First-principles data

According to DFT-PBEsol, the (100) tetragonal ZrSiS surface (P4/nmm, no. 129) (film 5.3 angstroms in thickness) has a work function of 4.42 eV.
According to DFT-r2SCAN, the (11-20) rhombohedral InAlAsSb surface (R3m, no. 160) (film 7.8 angstroms in thickness) has a work function of 3.95 eV.
According to DFT-PBE, a neutral antimony vacancy (site 4 of 6) in trigonal Ga5AlSb6 (P3m1, no. 156) (supercell of 36 atoms) has a mean outward shift of the defect site's first shell of neighbours of -0.097 Å and a largest shift of a host atom of 0.931 Å.
According to PBE+D3(BJ), gallium-site mercury (site 1 of 4) in trigonal In3Ga4AlSe8 (P3m1, no. 156) (x_Hg = 8.33%) (remark: doubtful) has a net spin moment of the cell of 0.113 μB and a largest spin moment on one atom of 0.009 μB.
At the DFT (LDA) level, a (11-20) slab of Bi (around 12 angstroms thick, outermost bismuth swapped out for antimony) shows a calculated band gap of 0.00 eV.
At the MS2 level, a nanosheet of monoclinic HfSnS2Se2 (P2/m, no. 10) (number of layers: 1) shows a work function of 6.10 eV.
At the PBE+D4 level, zinc-blende InP (F-43m) shows a volume of 25.5 Å³ per atom. In the lab, InP (F-43m) shows a volume of 25.41 Å³/atom (diffraction).
According to HSE06@PBE, trigonal Ga3AlN4 (P3m1, no. 156) has a calculated smallest direct gap of 3.662 eV. As measured, Ga3AlN4 (alloy, P63mc) has a band gap of 3.95 eV (film, 106 nm, 300 K, spectroscopic ellipsometry).
According to DFT-PBE, monoclinic Hf6C5 (C2/m, no. 12) has an elastic Debye temperature of 489.3 K.
According to PET-MAD-S 1.6 (machine-learned potential), the (100) surface of W3Mo2Si10 (C2/m) (8.3 Å film) has a surface energy of 2.44 J/m².
At the DFT (LDA) level, monoclinic SiGe2N4 (P21/m, no. 11) shows a calculated smallest direct gap of 2.973 eV.
At the MACE-MPA-0 (machine-learned potential) level, a neutral barium vacancy (site 2 of 2) in trigonal BaI2 (P31m, no. 157) (27-atom supercell, Ba-rich conditions) shows a formation energy of 5.59 eV.
According to PET-MAD-S 1.6 (machine-learned potential), antimony-site sulfur (next to 3 Al and 1 In) in rhombohedral InAlSb2 (R3m, no. 160) (1 out of 14) has a substitution energy of -0.26 eV.
At the DFT-PBE level, a neutral oxygen vacancy (next to 2 Ru and 1 W) in orthorhombic WRu2IrO8 (Cmmm, no. 65) (supercell of 24 atoms) shows a density of states within about 0.4 eV of the Fermi level of 0.633 states/eV per atom.
According to DFT-PBE, the (11-20) surface of NaCuAs (P63/mmc) (8.1 Å film) has a density of states within about 0.2 eV of the Fermi level of 1.008 states/eV per atom.
According to PBE+D3(BJ), a neutral sulfur vacancy in hexagonal MoSSe (P-6m2, no. 187) (supercell of 24 atoms) has a mean outward shift of the defect site's first shell of neighbours of -0.020 Å and a largest shift of a host atom of 0.045 Å.
At the DFT (LDA) level, the (010) orthorhombic PdAuIn4Sb4 surface (C222, no. 21) (film 17.7 angstroms in thickness) shows a work function of 4.29 eV.
According to DFT-PBEsol, the (001) scheelite-type ZrSiO4 surface (film 10.5 angstroms in thickness) has a mean distance to the nearest neighbour of 1.742 Å, a distance between the film's outermost nuclei of 9.545 Å and a shortest distance between two atoms of 1.667 Å.
At the DFT-PBEsol level, the (100) orthorhombic InGaN2 surface (Pmn21, no. 31) (film 5.1 angstroms in thickness) shows a calculated band gap of 0.54 eV. Experimentally, In0.5Ga0.5N (alloy, wurtzite, P63mc) has a band gap of 1.75 eV (film, 295 K, optical absorption).
At the PET-OMAD-S (machine-learned potential) level, cubic SrLi (Pm-3m, no. 221) shows a volume of 36.5 Å³ per atom.
At the DFT-PBE level, vacancy-ordered layered perovskite Cs3Bi2Br9 shows a volume of 42.1 Å³ per atom. When it is measured, the volume is 38.79 Å³/atom (diffraction).
At the HSE06@PBE level, a nanosheet of 2H-GaS (N = 3 layers) shows an ionization energy of 6.28 eV. As measured, GaS (P63/mmc) has an ionisation energy of 6.5 eV.
At the SevenNet-l3i5 (machine-learned potential) level, the (110) fcc Ti surface (film 12.9 angstroms in thickness) shows a surface energy of 1.37 J/m². Experiment gives Ti (phase not stated) a mean surface energy of 1.7 J/m² (high temperature, printed temperature unit doubtful).
At the LAK level, orthorhombic HfVSi2Ge2 (F222, no. 22) shows a density of states within about 0.4 eV of the Fermi level of 0.314 states/eV per atom.
At the PBEsol+U level, the (0001) ilmenite CoTiO3 surface (film 4.7 angstroms in thickness) (remark: doubtful: it includes the strain energy of another functional's geometry) shows a surface energy of 1.28 J/m².
At the RPBE level, sulfur-site tellurium in pyrite-type PdS2 (1 out of 16) shows a density of states within about 0.4 eV of the Fermi level of 0.578 states/eV per atom.
At the DFT-PBEsol level, tetragonal Ni2B (I4/mcm, no. 140) shows a lattice constant a of 4.921 Å, a lattice constant c of 4.210 Å, a density of 8.352 g/cm³, a mean distance to the nearest neighbour of 2.109 Å and a shortest distance between two atoms of 2.105 Å. In experiments on it, a = 4.98, c = 4.24 Å (CuAl2 type (C16)) and the density is 8.03 g/cm³ (X-ray).
According to r²SCAN+D3(BJ), a neutral sulfur-on-tungsten antisite defect (site 3 of 3) in trigonal NbW3S7Se (P3m1, no. 156) (supercell of 36 atoms) has a mean outward shift of the defect site's first shell of neighbours of 0.066 Å and a largest shift of a host atom of 0.114 Å.
According to DFT-r2SCAN, a nanosheet of rhombohedral Tl2O (R-3m, no. 166) (number of layers: 1) has a hole mass (harmonic mean over directions) of 0.284 m_e.
According to DFT-PBEsol, a neutral N vacancy in ε-Ti2N (P42/mnm) (24-atom cell, N-rich) (remark: doubtful: it includes the strain energy of another functional's geometry) has a formation energy of 4.86 eV.
At the revPBE+D3(BJ) level, the (11-20) rhombohedral Al2PAs surface (R3m, no. 160) (film 7.9 angstroms in thickness) (remark: doubtful: it includes the strain energy of another functional's geometry) shows a surface energy of 1.16 J/m².
At the DFT-PBE level, the (11-20) rhombohedral YAlO3 surface (R-3c, no. 167) (film 8.0 angstroms in thickness) shows an electron affinity of 2.50 eV.